Calculated properties

Co2Pd3Pt (C2/m) by DFT-r2SCAN => volume 13.9 Å³ per atom
Y3Pd2Zn4 (C2/m) by DFT-r2SCAN => volume 19.8 Å³ per atom
Y5RhIn4 (P4/mmm) by DFT-r2SCAN => volume 25.2 Å³ per atom
Cs2Zr(IO3)6 (R-3) by DFT-r2SCAN => volume 17.8 Å³ per atom; vs expt.: volume 17.35 Å³/atom (diffraction)
Pd7CuAu4 (P-1) by DFT-r2SCAN => volume 15.6 Å³ per atom
C6H18F4GeP2 (P21/c) by r2SCAN+rVV10 => volume 9.2 Å³ per atom; vs expt.: volume 9.65 Å³/atom (100 K, diffraction)
SrRh6GeAs3 (P-6m2) by DFT-r2SCAN => volume 15.8 Å³ per atom
Pd3Au12Zn (P4/mmm) by DFT-r2SCAN => volume 16.8 Å³ per atom
ScZrTe3 (C2/m) by r2SCAN+rVV10 => volume 28.7 Å³ per atom
TiV5C6 (C2/m) by DFT-r2SCAN => volume 9.1 Å³ per atom
Mn3RhPt12 (P4/mmm) by DFT-r2SCAN => volume 15.0 Å³ per atom
Fr3Be2F8 (R-3m) by DFT-r2SCAN => volume 19.3 Å³ per atom
ZrTa4Mn5 (P4/mmm) by DFT-r2SCAN => volume 14.4 Å³ per atom
Cs3Cd2Br3Cl4 (Immm) by r2SCAN+rVV10 => volume 33.2 Å³ per atom
YCuAl11 (C2/m) by DFT-r2SCAN => volume 16.8 Å³ per atom
Mg6In5Sb (P2/m) by DFT-r2SCAN => volume 23.0 Å³ per atom